Formula & Space group & System & Method & Remark & Result & measured \\
\hline
stranskiite (CuZn$_2$As$_2$O$_8$) & - & +0.75% biaxial strain in the (010) plane & DFT (PBEsol) & - & largest spin moment on one atom 0.595 μB; energy relative to the unstrained cell 0.467 meV/atom; mean in-plane stress, positive in tension 0.969 GPa & - \\
FeGaO$_2$I$_2$ & - & nanosheet & hybrid DFT (HSE06) & - & largest spin moment on one atom 4.029 μB & - \\
KCrOF$_3$ & Pbam, #55 & - & DFT (r2SCAN) & - & largest spin moment on one atom 2.090 μB & - \\
Ba$_3$Ni$_2$WO$_9$ & P6$_3$/mmc, #194 & - & PBE+U & - & largest spin moment on one atom 1.590 μB & - \\
FeAl$_2$F$_9$ & P-3m1, #164 & +2% biaxial strain in the (0001) plane & DFT-LDA & - & largest spin moment on one atom 4.314 μB & - \\
calcite-type nickelous carbonate & - & spins alternating (0001) planes & DFT (PBE) & - & largest spin moment on one atom 1.583 μB; energy relative to the ferromagnetic start -31.70 meV per Ni atom & NiCO3 (R-3c): ordered moment = 1.9 μB (for Ni, at 4.5 K, by neutron diffraction, on a powder) \\
NiVFeO4 & Cc & - & DFT (r2SCAN) & - & largest spin moment on one atom 4.010 μB & - \\
Bi2RuAlO6 & Fm-3m & - & DFT (PBEsol) & doubtful & largest spin moment on one atom 0.417 μB & - \\
CdCl2-type cobalt dichloride & - & - & rev-vdW-DF2 & - & largest spin moment on one atom 2.479 μB & ordered moment = 3.1 μB (rhombohedral, for Co, neutron diffraction) \\
Na$_{13}$LiMn$_2$O$_9$ & P3, #143 & - & PBE+U & - & largest spin moment on one atom 4.510 μB & - \\
YNi$_4$Zn$_4$Al$_4$ & I4/mmm, #139 & - & DFT (PBE) & - & largest spin moment on one atom 0.000 μB & - \\
YCr$_3$Fe$_4$O$_{12}$ & C2/m, #12 & - & PBE+U & - & largest spin moment on one atom 4.260 μB & - \\
CsFeBr$_4$ & P4/mmm, #123 & - & DFT (r2SCAN) & - & largest spin moment on one atom 3.789 μB & - \\
CsLi$_3$Gd$_2$Te$_5$ & Cmcm, #63 & - & PBE+U & - & largest spin moment on one atom 6.880 μB & - \\
Fe$_3$NiAs$_8$ & P2/m, #10 & - & DFT (PBE) & - & largest spin moment on one atom 0.520 μB & - \\
Sr$_3$Fe$_2$O$_5$ & Immm, #71 & +0.5% biaxial strain in the (001) plane & HSEsol & - & largest spin moment on one atom 3.350 μB & unstrained Sr3Fe2O5 (Immm): ordered moment = 2.76 μB (for Fe, 1.4 K, neutron powder diffraction) \\